Calculated properties

- Sn2SSe [Amm2], nanosheet, 4-layer stack: LDA (remark: doubtful) ionization energy 4.5 eV
- SnSiO4(100) surface [C2], 10.0 Å thick film: PBEsol ionization energy 6.6 eV
- CdCl2 [R-3m], nanosheet, 5-layer stack: HSE06@PBE ionization energy 8.9 eV
- ZnCdSeTe(11-20) surface [R3m], 6.4 Å thick film: optB88-vdW ionization energy 5.5 eV
- Si3H, nanosheet: WC ionization energy 4.8 eV
- CuPt-ordered InGaSb2 [R3m], (11-20) surface, 11.2 Å film: LDA ionization energy 4.7 eV
- PdCdO2(110) surface [Pmna], 5.3 Å thick film: PBE ionization energy 5.1 eV
- BiNaSeTe(11-20) surface [R3m], 8.7 Å thick film: LAK ionization energy 5.1 eV
- SnMg2S3(010) surface [Immm], 13.7 Å thick film: r2SCAN ionization energy 4.4 eV
- B3Al2As5(100) surface [C2], 8.2 Å thick film: PBEsol ionization energy 4.5 eV
- Cr2BrCl5, nanosheet: PBE (remark: doubtful) ionization energy 6.3 eV
- NiGa2S4, sheet: PBE ionization energy 4.5 eV
- InTi2N3(10-10) surface [P-3m1], 5.3 Å thick film: PBE ionization energy 5.4 eV
- SiH [P-3m1], nanosheet, 2-layer stack: LDA ionization energy 5.2 eV
- GeSe2(110) surface [I-42d], 12.9 Å thick film: PBE ionization energy 6.1 eV
- 2H ε-GaSe, nanosheet, 2-layer stack: r2SCAN+D3(BJ) ionization energy 5.7 eV; vs experiment: GaSe (P-6m2): ionisation energy 5.4 eV (ultraviolet photoemission in ultrahigh vacuum)